{"compound": "C3H3O2Br", "space_group": "Cmc21", "method": "r2SCAN+rVV10", "energy above hull [meV/atom]": 289, "cohesive energy [eV/atom]": 4.55, "density [g/cm³]": 2.41}
{"compound": "K2IrF6", "space_group": "P-3m1", "method": "r2SCAN shifted to the HSE06 gap", "calculated onset above band gap [eV]": 0.07, "onset of direct absorption at 10 per μm [eV]": 5.54, "direct absorption at 589 nm [per μm]": 0.00, "efficiency of an ideal solar cell 0.5 μm thick by direct absorption [%]": 6.7}
{"compound": "Ag3I6InO18", "space_group": "P-1", "measured": "volume = 15.72 Å³/atom (296 K, diffraction)", "method": "r2SCAN", "volume [Å³ per atom]": 15.7}
{"compound": "AuBPt2", "space_group": "R-3m", "method": "r2SCAN", "electrons per atom (filled shells, Pt 5d)": 8.9, "band centre from the Fermi level (filled shells, Pt 5d) [eV]": -3.60, "electrons per atom (filled shells, Au 5d)": 9.7, "band centre from the Fermi level (filled shells, Au 5d) [eV]": -3.73, "electrons per atom (filled shells, B 2p)": 2.5, "band centre from the Fermi level (filled shells, B 2p) [eV]": -5.39}